Simulation summary

TiB4 [Cmcm] by GGA-PBE -> atomic volume 7.9 Å³ per atom
Ta2VS6 [Cm] by r2SCAN+rVV10 -> atomic volume 19.2 Å³ per atom
KIF₆ [F4̄3m, #216] by PBE0 -> atomic volume 21.9 Å³ per atom
AlLi₄SbO₆ [C2, #5] by r²SCAN -> atomic volume 8.9 Å³ per atom
Cu₃K₃Sb₂ [R3̄m, #166] by r2SCAN+rVV10 -> atomic volume 27.4 Å³ per atom
defect chalcopyrite Ga₂HgTe₄ by HSE06+D3 -> atomic volume 30.4 Å³ per atom
KRbCsAs₇ [P1, #1] by r²SCAN -> atomic volume 37.4 Å³ per atom
Cl₂O₃ [P2₁2₁2₁, #19] by r2SCAN+D4 -> atomic volume 17.6 Å³ per atom
Cr₅Li₁₃O₁₈ [C2/c, #15] by r2SCAN+U+rVV10 -> atomic volume 8.2 Å³ per atom
CuSrSi₃ [I4mm, #107] by r²SCAN -> atomic volume 17.9 Å³ per atom
Rb2AgCl3 [Pnma] by HSEsol -> atomic volume 29.8 Å³ per atom
Al₃Ga₂Li₅O₁₀ [P1̄, #2] by r²SCAN -> atomic volume 8.3 Å³ per atom
MoNCl3 [P-1] by r2SCAN+rVV10 -> atomic volume 24.5 Å³ per atom; vs experiment: volume = 24.49 Å³/atom (diffraction)
Nb2C [Pnma] by r²SCAN -> atomic volume 14.1 Å³ per atom
Sm2CoCrO6 [P21/c] by r²SCAN -> atomic volume 11.0 Å³ per atom
Al₅RhY₃ [P6̄2m, #189] by r²SCAN -> atomic volume 20.5 Å³ per atom